Calculations on Cd4Ba2P2SbAs in No. 107 with LDA yield a cell volume per atom of 29.2 Å^3/atom.
Calculations on Al2In4NSb3As2 in No. 6 with r2SCAN yield a ρ_calc of 5.347 g/cm³, an average distance from each atom to its closest neighbor of 2.461 Å, a lattice parameter a of 7.392 Å, a cell length b of 4.228 Å, a lattice parameter c of 10.36 Å and a β (conventional cell) of 90.33 degrees.
With MACE-MPA-0 (machine-learned potential), we obtain for AlInHf4 in No. 187 (remark: without LO-TO splitting) a highest phonon wavenumber at q = 0 (without LO–TO splitting) of 266 cm⁻¹.
Calculations on WVC in No. 157 with r2SCAN yield a heat of formation of -0.38 eV per atom.
Calculations on magnesium boronitride in No. 123 with r2SCAN (remark: without LO-TO splitting) yield a highest phonon wavenumber at q = 0 (without LO–TO splitting) of 1777 cm⁻¹.
Calculations on lithium fluoride in No. 225 (+1.6% (110) biaxial strain, out-of-plane dimension fixed) with r2SCAN yield a total energy per atom referenced to zero strain of 1.800 meV atom⁻¹ and an avg. in-plane stress (+ = tension) of 3.133 GPa.
With LAK, we obtain for TiWNbC3 in No. 38 a calculated energy gap of 0.00 eV.
Calculations on ReSnS4 in No. 8 with RPA@r2SCAN yield a heat of formation of -0.33 eV per atom.
Calculations on AuYP in No. 187 with HSE06 yield an electronic DOS in a window of about ±0.2 eV centered on the Fermi energy of 0.422 states/eV per atom, an average band velocity magnitude at E_F of 5.432 10⁵ m/s, a shear modulus (VRH average) of 46.21 GPa, a polycrystalline Young's modulus (Hill) of 121.8 GPa, an elastic tensor component C11 of 195.9 GPa and an elastic tensor component C12 of 129.3 GPa.
Calculations on Rb2P2SO5 in No. 44 with HSE06 yield a calculated smallest direct gap of 5.464 eV.
Experiment gives Nb2O5 (C2/c) a volume of 11.91 Å³/atom (diffraction). With HSE06, we obtain for niobia in No. 40 a cell volume per atom of 22.6 Å^3/atom.
With PBEsol, we obtain for PbN3Cl in No. 11 (+1.6% strain applied along the [001] axis) a cell volume per atom of 16.8 Å^3/atom.
With SevenNet-l3i5 (machine-learned potential), we obtain for PbSnSeS in Pmm2 (+3% biaxial strain in the (100) plane) a cell volume per atom of 28.9 Å^3/atom.
With HSE06, we obtain for c-sodium tetraselenophosphate a heat of formation of -0.86 eV per atom.
With HSE06, we obtain for TlNaTe2 in No. 115 a heat of formation of -0.48 eV per atom.
With r2SCAN+rVV10, we obtain for TaLaCa2O6 in No. 148 a heat of formation of -3.40 eV per atom.